First-principles data

Li3As (space group P63/mmc) / DFT-r2SCAN / average volume per atom 15.8 A^3/atom; vs expt.: volume = 16.27 Å³/atom (diffraction)
cubic K₄H₃Cl (space group Pm3̄m) / PET-OMAD-S (machine-learned potential) / average volume per atom 25.9 A^3/atom
cubic La₃ScN (space group Pm3̄m) / DFT-PBEsol / average volume per atom 26.4 A^3/atom
rock-salt TiN (space group Fm-3m), +1.6% uniaxial strain along [111] / optB88-vdW / average volume per atom 9.6 A^3/atom; vs expt.: unstrained TiN (Fm-3m): volume = 9.51 Å³/atom (diffraction)